DFT results

[HSE06] In3PAs2 (Pmm2), -1% biaxial strain in the (001) plane: theoretical band gap = 0.68 eV; vs measured: unstrained In3PAs2 (alloy, F-43m): band gap 0.7 eV (0 K, transmission edge and photoluminescence)